Simulation summary

Compound; Symmetry; Method; Remark; Result; measured
AlGaN6Sc4; Cm; SevenNet-l3i5 (machine-learned potential); -; "Voigt–Reuss–Hill shear modulus 57.83 GPa; E_VRH 153.1 GPa; maximum phonon frequency at Γ (simulation cell) 661.0 cm⁻¹; ν (Hill average) 0.324; polycrystalline longitudinal elastic wave velocity vl 7.510 km s⁻¹; shear sound speed (polycrystalline) 3.836 km s⁻¹"; -
rock-salt NY; -; DFT-PBE; -; "Voigt–Reuss–Hill shear modulus 121.0 GPa; E_VRH 289.8 GPa; elastic stiffness coefficient c11 314.6 GPa; elastic stiffness coefficient c12 82.03 GPa; elastic stiffness coefficient c44 124.3 GPa; ν (Hill average) 0.197"; -
Sb2SeTe2; Pm; MACE-MPA-0+D3(BJ) (machine-learned potential); -; "Voigt–Reuss–Hill shear modulus 16.66 GPa; E_VRH 42.78 GPa"; -
AgCuAl2; R3m; MACE-MPA-0 (machine-learned potential); -; "Voigt–Reuss–Hill shear modulus 30.25 GPa; E_VRH 81.75 GPa; elastic stiffness coefficient c11 121.9 GPa; elastic stiffness coefficient c12 74.68 GPa; elastic stiffness coefficient c13 67.41 GPa; elastic stiffness coefficient c33 169.0 GPa"; -
As2GeOSi; P21; MACE-MPA-0 (machine-learned potential); -; "Voigt–Reuss–Hill shear modulus 22.86 GPa; E_VRH 54.83 GPa; maximum phonon frequency at Γ (simulation cell) 702.6 cm⁻¹; Si2As2O–Ge2As2O mixing energy (Cmc21 endmembers as reference) 1.730 meV per atom; ν (Hill average) 0.199; polycrystalline longitudinal elastic wave velocity vl 3.872 km s⁻¹"; -
Te4Se5; P1; SevenNet-l3i5+D3(BJ) (machine-learned potential); -; "Voigt–Reuss–Hill shear modulus 7.29 GPa; E_VRH 20.02 GPa; maximum phonon frequency at Γ (simulation cell) 215.0 cm⁻¹; ν (Hill average) 0.374; polycrystalline longitudinal elastic wave velocity vl 2.478 km s⁻¹; shear sound speed (polycrystalline) 1.113 km s⁻¹"; -
rock-salt FNa; Fm-3m; DFT-PBE; -; "Voigt–Reuss–Hill shear modulus 29.41 GPa; E_VRH 72.64 GPa; elastic stiffness coefficient c11 90.98 GPa; elastic stiffness coefficient c12 23.06 GPa; elastic stiffness coefficient c44 26.71 GPa; ν (Hill average) 0.235"; shear modulus 31.2 GPa (isotropic average of measured elastic constants), Young's modulus 76.99 GPa (NaCl structure, polycrystal, 298 K, Voigt-Reuss-Hill average of single-crystal constants, from single-crystal elastic constants), C11 97.3 GPa (298 K, ultrasonic pulse superposition), C12 24.3 GPa (NaCl structure, single crystal, 298 K, adiabatic, ultrasonic), C44 28.1 GPa (295 K), Poisson's ratio 0.233 (298 K, adiabatic, Hill average of single-crystal elastic constants, ultrasonic)
Sc2Au2SnGe; P-4m2; DFT-r2SCAN; -; "Voigt–Reuss–Hill shear modulus 48.67 GPa; E_VRH 126.2 GPa; ScAuSn–ScAuGe mixing energy (F-43m endmembers as reference) 14.76 meV per atom; ν (Hill average) 0.297; polycrystalline longitudinal elastic wave velocity vl 4.389 km s⁻¹; shear sound speed (polycrystalline) 2.359 km s⁻¹"; -
RhIrO4; Cmmm; MACE-MPA-0 (machine-learned potential); -; "Voigt–Reuss–Hill shear modulus 73.42 GPa; E_VRH 198.1 GPa"; -
α-Li2O; -; DFT-PBEsol; -; "Voigt–Reuss–Hill shear modulus 71.49 GPa; E_VRH 167.3 GPa; elastic stiffness coefficient c11 209.4 GPa; elastic stiffness coefficient c12 22.06 GPa; elastic stiffness coefficient c44 59.61 GPa; ν (Hill average) 0.170"; Young's modulus 140 GPa (ceramic), C11 202 GPa (300 K, inelastic neutron scattering), C12 25 GPa, C44 59 GPa (300 K, inelastic neutron scattering)
Ni3Sb2Sn2; C2/m; MACE-MPA-0 (machine-learned potential); -; "Voigt–Reuss–Hill shear modulus 41.06 GPa; E_VRH 108.1 GPa"; -
ZrTiV2Co4Si4; Pm; MACE-MPA-0 (machine-learned potential); -; "Voigt–Reuss–Hill shear modulus 85.42 GPa; E_VRH 222.8 GPa; maximum phonon frequency at Γ (simulation cell) 413.1 cm⁻¹; TiVCo2Si2–ZrVCo2Si2 mixing energy (Pmn21 endmembers as reference) -0.072 meV per atom; ν (Hill average) 0.304; polycrystalline longitudinal elastic wave velocity vl 6.980 km s⁻¹"; -
CN2NbTa2; Amm2; PET-OMAD-S (machine-learned potential); -; "Voigt–Reuss–Hill shear modulus 162.1 GPa; E_VRH 409.3 GPa; maximum phonon frequency at Γ (simulation cell) 761.9 cm⁻¹; Ta3CN2–Nb3CN2 mixing energy (Amm2 endmembers as reference) -15.89 meV per atom"; -
Na2BrCl; P4/mmm; TPSS; -; "Voigt–Reuss–Hill shear modulus 13.55 GPa; E_VRH 34.00 GPa; NaCl–NaBr mixing energy (Fm-3m endmembers as reference) 10.99 meV per atom; ν (Hill average) 0.255; polycrystalline longitudinal elastic wave velocity vl 3.921 km s⁻¹; shear sound speed (polycrystalline) 2.249 km s⁻¹"; -
HfZrAl6; Cmcm; SevenNet-0 (machine-learned potential); -; "Voigt–Reuss–Hill shear modulus 28.83 GPa; E_VRH 79.03 GPa; maximum phonon frequency at Γ (simulation cell) 312.8 cm⁻¹; ZrAl3–HfAl3 mixing energy (Fmmm endmembers as reference) 0.117 meV per atom; ν (Hill average) 0.371; polycrystalline longitudinal elastic wave velocity vl 5.208 km s⁻¹"; -
cubic BN; -; DFT (LDA); -; "Voigt–Reuss–Hill shear modulus 405.3 GPa; E_VRH 905.4 GPa; elastic stiffness coefficient c11 820.6 GPa; elastic stiffness coefficient c12 180.7 GPa; elastic stiffness coefficient c44 474.8 GPa"; shear modulus 405 GPa (cubic, polycrystal, 298 K), Young's modulus 846 GPa (cubic, 298 K), C11 820 GPa (cubic (c-BN)), C12 190 GPa, C44 480 GPa (cubic)
ordered Fe3Al0.5In0.5C; Fm-3m; DFT-r2SCAN; doubtful; "Voigt–Reuss–Hill shear modulus 88.38 GPa; E_VRH 225.7 GPa; ν (Hill average) 0.277; polycrystalline longitudinal elastic wave velocity vl 6.269 km s⁻¹; shear sound speed (polycrystalline) 3.483 km s⁻¹; elastic-constant Debye temperature TD 512.9 K"; -
Al6PN5; Cm; SevenNet-l3i5 (machine-learned potential); -; "Voigt–Reuss–Hill shear modulus 79.17 GPa; E_VRH 204.9 GPa; maximum phonon frequency at Γ (simulation cell) 664.7 cm⁻¹; ν (Hill average) 0.294; Vickers hardness (empirical model) 11.96 GPa; polycrystalline longitudinal elastic wave velocity vl 9.399 km s⁻¹"; -
ordered Al0.75Ga0.25P0.125As0.875; Cm; GFN1-xTB (tight binding); -; "Voigt–Reuss–Hill shear modulus 29.65 GPa; E_VRH 77.21 GPa; maximum phonon frequency at Γ (simulation cell) 398.7 cm⁻¹; Ga8PAs7–Al8PAs7 mixing energy (Cm endmembers as reference) -22.81 meV per atom; ν (Hill average) 0.302; Vickers hardness (empirical model) 4.477 GPa"; -
Mg2CdAs2; P-4m2; MACE-MPA-0 (machine-learned potential); -; "Voigt–Reuss–Hill shear modulus 21.59 GPa; E_VRH 57.00 GPa; elastic stiffness coefficient c11 87.86 GPa; elastic stiffness coefficient c12 32.74 GPa; elastic stiffness coefficient c13 35.72 GPa; elastic stiffness coefficient c33 90.30 GPa"; -
Fe3Ni3O8; R-3m; CHGNet 0.3.0 (machine-learned potential); -; "Voigt–Reuss–Hill shear modulus 31.49 GPa; E_VRH 84.91 GPa; elastic stiffness coefficient c11 145.3 GPa; elastic stiffness coefficient c12 71.46 GPa; elastic stiffness coefficient c13 65.21 GPa; elastic stiffness coefficient c33 145.9 GPa"; -
AgNiAu2Sn2; Cmcm; PET-OMat-S (machine-learned potential); -; "Voigt–Reuss–Hill shear modulus 15.97 GPa; E_VRH 44.43 GPa; maximum phonon frequency at Γ (simulation cell) 185.8 cm⁻¹; ν (Hill average) 0.391; polycrystalline longitudinal elastic wave velocity vl 2.845 km s⁻¹; shear sound speed (polycrystalline) 1.202 km s⁻¹"; -
ordered In0.75Ga0.25As0.5Sb0.5; Cm; DFT-PBEsol; -; "Voigt–Reuss–Hill shear modulus 25.22 GPa; E_VRH 65.11 GPa; ν (Hill average) 0.291; Vickers hardness (empirical model) 3.808 GPa; polycrystalline longitudinal elastic wave velocity vl 3.892 km s⁻¹; shear sound speed (polycrystalline) 2.113 km s⁻¹"; -
Pb3S2Se; Immm; DFT-PBEsol; -; "Voigt–Reuss–Hill shear modulus 31.55 GPa; E_VRH 80.07 GPa; ν (Hill average) 0.269; polycrystalline longitudinal elastic wave velocity vl 3.543 km s⁻¹; shear sound speed (polycrystalline) 1.992 km s⁻¹"; -